Computed values

ordered In0.75Al0.25As (space group R3m, No. 160) (+2.4% uniaxial strain along [11-20]) was studied in DFT-LDA, where its average volume per atom equals 26.4 Å³/atom.
AgHgInS3 (space group Cm) was studied in GGA-PBEsol, where its average volume per atom equals 24.4 Å³/atom.
InB3SbAs3 (space group Pm, No. 6) was studied in GGA-PBEsol, where its average volume per atom equals 17.7 Å³/atom.
Ta3C2 (space group P4/mbm, No. 127) was studied in PET-OMat-S (machine-learned potential), where its average volume per atom equals 12.2 Å³/atom.
Within r²SCAN, In3Ga3As2P4 (space group Pmm2, No. 25) is found to have an average volume per atom of 23.7 Å³/atom.
BaSrO4 (space group Pmmn) (2 + 2 superlattice) was studied in r²SCAN, where its average volume per atom equals 16.8 Å³/atom.
Within GGA-PBEsol, SrMoF6 (space group C2/m, No. 12) is found to have an average volume per atom of 14.4 Å³/atom.
Within HSE, CuAuHgSiSe4 (space group I-4, No. 82) is found to have an average volume per atom of 24.0 Å³/atom.
ZrSn2Se4Te2 (space group P3m1, No. 156) (+0.75% biaxial strain in the (0001) plane) was studied in r²SCAN+D3(BJ), where its average volume per atom equals 28.2 Å³/atom.
ordered ZnS0.5Se0.5 (space group I-42d, No. 122) (-1% biaxial strain in the (110) plane) was studied in GGA-PBEsol, where its average volume per atom equals 20.5 Å³/atom.
Sc2CaSnO6 (space group R3) was studied in DFT-LDA, where its average volume per atom equals 12.1 Å³/atom.
RbMgZnBO3Br2 (space group R3) was studied in HSE, where its average volume per atom equals 24.1 Å³/atom.
Within optB86b-vdW, YZr2 (space group R-3m, No. 166) is found to have an average volume per atom of 25.1 Å³/atom.
Within r²SCAN+rVV10, CsKCd2SPo2 (space group Cm) (+3.6% biaxial strain in the (001) plane) is found to have an average volume per atom of 37.4 Å³/atom.
Within MS-B86bl, Al2NP (space group Pmn21, No. 31) (at 12 GPa) is found to have an average volume per atom of 13.6 Å³/atom.
MgNbAl4 (space group F-43m, No. 216) was studied in HSE, where its average volume per atom equals 16.7 Å³/atom.
HfScTa4 (space group F-43m, No. 216) was studied in r²SCAN, where its average volume per atom equals 20.2 Å³/atom.
Within Stillinger-Weber (force field), cubic cadmium selenide (space group F-43m, No. 216) (+2% uniaxial strain along [110]) is found to have an average volume per atom of 28.0 Å³/atom. Measurements on unstrained CdSe (P63mc) find a volume of 28.05 Å³/atom (diffraction).
Within r²SCAN, RhSbSe (space group P213, No. 198) is found to have an average volume per atom of 20.1 Å³/atom.
Within BEEF-vdW, Pd5Zn2Cu (space group I4/mmm, No. 139) is found to have an average volume per atom of 15.0 Å³/atom.
wurtzite GaAs (space group P63mc) was studied in r²SCAN, where its average volume per atom equals 22.7 Å³/atom. As measured, GaAs (F-43m) has a volume of 22.59 Å³/atom (diffraction).
NaMgBN2 (space group I-4m2, No. 119) was studied in TM, where its average volume per atom equals 14.7 Å³/atom.
Within r²SCAN+rVV10, Ge6SiC (space group R3m, No. 160) (-0.5% uniaxial strain along [0001]) is found to have an average volume per atom of 19.5 Å³/atom.
InGaAl4N5As (space group Cm, No. 8) was studied in HSE, where its average volume per atom equals 12.9 Å³/atom.